Calculated properties

| Compound | Symmetry | Case | lab value | Functional | Computed band gap [eV] |
|---|---|---|---|---|---|
| LaAl | Pm3̄m, no. 221 | on the lattice of YAl | unstrained LaAl (Cmcm): band gap 0 eV (a metal, no gap) | HSE06 hybrid DFT | 0.0 |